Simulation summary

yttrium scandium oxide (Y3ScO6) (No. 8); DFT (PBE); avg. NN distance at the Sc site (7 neighbors) 2.355 Å
Cd2SeTe (No. 160), -1.5% equibiaxial strain in (0001); HSEsol; theoretical E_g (direct) 0.919 eV
Au3CuSn4 intermetallic (No. 10), -1.5% uniaxial strain parallel to [001]; DFT (PBEsol); D(E) averaged from about 0.2 eV below to about 0.2 eV above E_F 0.332 states/eV per atom; elastic strain energy 0.640 meV atom⁻¹; uniaxial stress (+ tensile, − compressive) -0.669 GPa
wurtzite InN (No. 186), -0.75% equibiaxial strain in (11-20); MACE-MPA-0 (machine-learned potential) (remark: without LO-TO splitting); highest-frequency Γ mode without LO–TO splitting 554 1/cm [experiment: InN (F-43m): highest zone-centre phonon 457 cm⁻¹ (film, Raman scattering)]